r2SCAN+D3(BJ)+SOC gives the (010) surface plane of MgY2F8 [C2/m] (10.5 Å film) (remark: doubtful: it includes the strain energy of another functional's geometry) a surface formation energy of 0.86 J/m^2.
rVV10 gives an isolated sheet of ZnMoF6 [C2/m] (2 layers) an energy of cleavage of 0.31 J/m^2.
PET-OMat-S (machine-learned potential) predicts that Nb substituting for Ag in Ag2ZnSnS4 [I-42m] (1 in 10) has a substitution energy E_sub of 0.16 eV.
PET-OMAD-S (machine-learned potential) predicts that Ca4GeTe4S [I4] has a V/N of 29.0 Å³/atom.
r²SCAN gives a neutral vacant Si site in Mg2LaSi2 [P4/mmm] (40-atom cell) an average outward displacement of the defect's nearest neighbors of -0.259 Å and a displacement d_max of the most displaced host atom of 0.259 Å.
PET-OMat-S (machine-learned potential) gives an Au dopant on a Mo site in β-molybdenum digermanide [I4/mmm] (1 in 16) a substitution energy E_sub of 2.36 eV.
In the lab, SrHgGeSe4 (Ama2) shows a = 10.838, b = 10.746, c = 6.638 Å (293 K, diffraction, on the paper's own axes). r²SCAN predicts that SrHgGeSe4 [Ama2] has a unit cell dimension a of 10.95 Å, a unit cell dimension b of 10.85 Å and a lattice parameter c of 6.717 Å.
rVV10 predicts that a neutral Te vacancy in WMoS3Te [R3m] (54-atom cell, from the pure elements) has a formation enthalpy of 0.92 eV.